First-principles data

| compound | symmetry | system | measured | method | remark | result |
|---|---|---|---|---|---|---|
| HfZr2Ag | - | (110) thin film, thickness ≈ 9 Å, Sc substituted for the outermost Zr | - | HSE06 | - | theoretical band gap 0.00 eV |
| powellite (CaMoO4) | - | Mg incorporated on the Ca sublattice, 1 in every 8 substituted | undoped CaMoO4 (tetragonal scheelite, I41/a): band gap 4.5 eV (single crystal, optical absorption) | DD-RSH-CAM | - | theoretical largest gap near EF 6.329 eV; theoretical E_gap (HOMO-LUMO) 6.329 eV |
| Cr2Rh | Fd-3m | Mn incorporated on the Cr sublattice, 1 in every 16 substituted | - | PBEsol+DMFT | - | largest paramagnetic-state d-shell local moment at long times 0.643 μB; max. d-shell μ_inst 2.081 μB |
| Mg4Pt5Cu | P4/mmm | neutral antisite Cu on the Mg sublattice (site 1 of 2), supercell size: 40 atoms, reference: pure elements | - | SOGGA | doubtful: it includes the strain energy of another functional's geometry | E_form 1.39 eV |
| β-ZnP2 | - | Br incorporated on the Zn sublattice (site 1 of 2), 1 in every 16 substituted | - | r2SCAN+rVV10 | doubtful: the moment doesn't fit the electron count, so bands are partly filled on this k-mesh | total spin magnetic moment of the cell 0.500 μB; largest local spin magnetic moment μ_spin 0.086 μB |
| Ni3Au2CuSn6 | P-3m1 | (10-10) surface, 7.0 Å thick layer | - | r²SCAN | - | average nearest-neighbor distance 2.557 angstrom; film thickness measured between the outermost atomic centers 5.728 angstrom; shortest interatomic distance d_min 2.486 angstrom |
| W2IrRh | - | (110) thin film, thickness ≈ 8 Å, Cu substituted for the outermost Rh | - | r²SCAN | - | density of states within about 0.2 eV of the Fermi energy 0.763 states/eV per atom |
| Ba2CaIn2Sb4 | C2/m | neutral vacancy on the Sb sublattice (7-fold site), 36-atom supercell | - | r²SCAN | - | mean outward displacement of first-shell atoms from the defect site -0.148 angstrom; largest displacement of a host atom 0.582 angstrom |
| Ti3VAl2C2 | P-3m1 | P substituting for C (site 3 of 3), 8.33% P | - | r²SCAN | - | a 3.031 angstrom; cell parameter along the c axis 27.19 angstrom; ⟨dNN⟩ (dopant site, 6-fold coordination) 2.271 angstrom; relative change in mean atomic volume 1.780 % |
| YAg5 | F-43m | - | - | LDA | - | density of states within about 0.4 eV of the Fermi energy 0.498 states/eV per atom |
| WPt4 | C2/m | - | - | HSE06 | - | density of states within about 0.4 eV of the Fermi energy 0.599 states/eV per atom |
| TaNb5Ru6 | Immm | - | - | BEEF-vdW | doubtful: it includes the strain energy of another functional's geometry | enthalpy of formation -0.29 eV per atom |
| Pt5PbSi | P4/mmm | neutral Pb interstitial, 28-atom cell, from the pure elements | - | HSE06 | doubtful: it includes the strain energy of another functional's geometry | E_form 3.82 eV |
| Cd2ZnS2Se | R3 | neutral Zn vacancy (next to 4 S), 48-atom cell, from the pure elements | - | SCAN+rVV10 | doubtful: it includes the strain energy of another functional's geometry | E_form 4.18 eV |
| Cs2NaTiBr6 | Fm-3m | - | - | PET-OMat-S (machine-learned potential) | - | cell volume per atom 34.7 Å³ per atom |
| Ti4CoBi2 | I4/mcm | (101) surface, 8.7 Å thick layer | - | HSEsol | - | theoretical band gap 0.00 eV |
| HfZr2NbTe8 | P-1 | - | - | r2SCAN+D3(BJ) | - | density of states within about 0.4 eV of the Fermi energy 0.414 states/eV per atom |
| TaSn3S4Se4 | Pm | - | - | rVV10 | - | K0 34 GPa |
| FeTa2O6 | C2/m | - | - | GGA-PBEsol | without LO-TO splitting | highest-frequency Γ mode without LO–TO splitting 832 cm^-1 |
| HfZr2NbN4 | P2/m | C incorporated on the N sublattice (next to 2 Hf, 1 Nb and 3 Zr), 1 in every 16 substituted | - | GGA-PBEsol | - | density of states within about 0.4 eV of the Fermi energy 0.361 states/eV per atom |
| Ba2ZnBi2 | Cmc21 | (100) surface, 9.7 Å film | - | HISS | - | electron affinity (EA) 2.91 eV |
| SrRuSi3 | I4mm | Al incorporated on the Si sublattice (4-fold site), 1 in every 27 substituted | - | HSE06 | - | density of states within about 0.4 eV of the Fermi energy 0.394 states/eV per atom |
| NiSn2 | Fm-3m | neutral vacancy on the Ni sublattice, 24-atom supercell, Ni-rich conditions | - | PET-OMat-S (machine-learned potential) | - | E_form 0.82 eV |
| A15 Nb3Ge | - | - | - | HSE12s | - | density of states within about 0.4 eV of the Fermi energy 0.944 states/eV per atom |
| Ta2Ti3C5 | R-3m | neutral vacancy on the C sublattice (next to 6 Ti), 40-atom supercell | - | r2SCAN+SOC | - | density of states within about 0.4 eV of the Fermi energy 0.268 states/eV per atom |
| V2CrS4Se2 | P3m1 | P incorporated on the Se sublattice (site 2 of 2), 1 in every 8 substituted | - | r2SCAN+rVV10 | doubtful: the cells may be in different spin or electronic states, so their differences needn't come from the stated change | ΔE_sub 0.61 eV |
| Pt9Pd2Au | P4/mmm | - | - | r²SCAN | - | density of states within about 0.4 eV of the Fermi energy 1.373 states/eV per atom |
| Zr2Cu2GeSiSb2 | P-4m2 | - | - | r²SCAN | - | density of states within about 0.4 eV of the Fermi energy 0.222 states/eV per atom |
| SrMnRhGe2 | - | (100) thin film, thickness ≈ 8 Å, Ti substituted for the outermost Mn | - | GGA-PBEsol | - | density of states within about 0.2 eV of the Fermi energy 0.674 states/eV per atom; spin polarisation of the electronic states near the Fermi level 13.41 %; largest local spin magnetic moment μ_spin 3.012 μB |
| HfWN | P3m1 | (11-20) surface, 6.2 Å thick layer | - | MS1 | - | WF 3.26 eV |
| CrTiTaC3 | Cm | Mn substituting for Cr (site 2 of 2), 1 in 4 | - | HSE06 | doubtful: the cell isn't fully relaxed | density of states within about 0.4 eV of the Fermi energy 0.129 states/eV per atom; spin polarisation of the electronic states near the Fermi level 5.80 %; total spin magnetic moment of the cell 0.199 μB; largest local spin magnetic moment μ_spin 2.866 μB |
| triclinic CuWO4 | P-1 | (110) surface, 10.3 Å film | - | HISS | not the ground state; doubtful: this k-mesh is coarse for a metal | ionization energy 8.65 eV |